First-principles data

We ran revTPSS on Mg2SeTe (space group I-42d) (at 6 GPa) and found that its volume is 26.8 Å³ per atom.

We ran GFN1-xTB (tight binding) on In₅P₃AsSb (space group R3m, #160) and found that its volume is 28.2 Å³ per atom.

When ScCuSeTe (space group R-3m) is calculated with DFT-PBEsol, the volume is 23.3 Å³ per atom.

When In₂Ga₂S₃Se (space group R3m, #160) is calculated with rVV10, the volume is 25.7 Å³ per atom.

We ran r²SCAN+SOC on V₃Ge (space group P4/mmm, #123) and found that its volume is 13.3 Å³ per atom. Experimentally, V3Ge (Pm-3n) has a volume of 13.69 Å³/atom (diffraction).

We ran DFT-r2SCAN on Ba₃Tl₂O₆ (space group I4/mmm, #139) and found that its volume is 18.4 Å³ per atom.

When H₂HgNCl (space group Pmma, #51) (+1% uniaxial strain along [010]) is calculated with r²SCAN+rVV10, the volume is 15.0 Å³ per atom.

When BaAuH3 (space group R3m) is calculated with SG4, the volume is 15.1 Å³ per atom.

We ran DFT-HSE06 on CuBiOTe (space group P4/nmm, #129) (+0.75% uniaxial strain along [100]) and found that its volume is 19.5 Å³ per atom.

When half-Heusler HfPtGe (space group F-43m) (+1.2% uniaxial strain along [001]) is calculated with PET-OMAD-S (machine-learned potential), the volume is 19.0 Å³ per atom.

We ran DFT-r2SCAN on 8H-carborundum (at 5 GPa) and found that its volume is 10.1 Å³ per atom. Experimentally, SiC (8-layer polytype, P63mc) at ambient pressure has a volume of 10.34 Å³/atom (diffraction).

When Ag2Al2Se2TeS (space group P1) is calculated with DFT-r2SCAN, the volume is 25.1 Å³ per atom.

When Rb₂Sb₂STe₂Se (space group P1, #1) is calculated with MS-B86bl, the volume is 45.0 Å³ per atom.

When Sr₂Mg₂Ag₄AlIn₃ (space group Cm, #8) is calculated with r²SCAN+D4, the volume is 24.0 Å³ per atom.

When FrPtF₆ (space group R-3m, #166) is calculated with PET-MAD-S 1.6 (machine-learned potential) (remark: doubtful: it relaxed to a cell whose proportions differ from the given one's by over 8%), the volume is 18.5 Å³ per atom.

We ran DFT (LDA) on AgAuTe2 (space group P3m1) and found that its volume is 28.5 Å³ per atom.

When CsCl-type PdCu is calculated with DFT (LDA), the volume is 12.6 Å³ per atom. In experiments on PdCu (Pm-3m), the volume is 13.34 Å³/atom (diffraction).

We ran SCAN+rVV10 on InGaAl₂AsPSb₂ (space group P1, #1) and found that its volume is 26.2 Å³ per atom.

We ran B3LYP on HgInPSe (space group R3m, #160) and found that its volume is 28.8 Å³ per atom.

When TaNbAgCl12 (space group P1) is calculated with rVV10, the volume is 25.3 Å³ per atom.

When SnSi₂Ge₂ (space group Cm, #8) (at 1 GPa) is calculated with PET-OMAD-S (machine-learned potential), the volume is 23.2 Å³ per atom.

When KTaO₃ (potassium tantalum oxide) (space group R-3, #148) is calculated with DFT-r2SCAN, the volume is 15.3 Å³ per atom. In the lab, KTaO3 (Pm-3m) shows a volume of 12.69 Å³/atom (298 K, diffraction).

When RbKZn₂As₂ (space group P-3m1, #164) is calculated with WC, the volume is 26.8 Å³ per atom.

When Ca₂HgO₂Cl₂ (space group C2/m, #12) is calculated with DFT-r2SCAN, the volume is 20.7 Å³ per atom.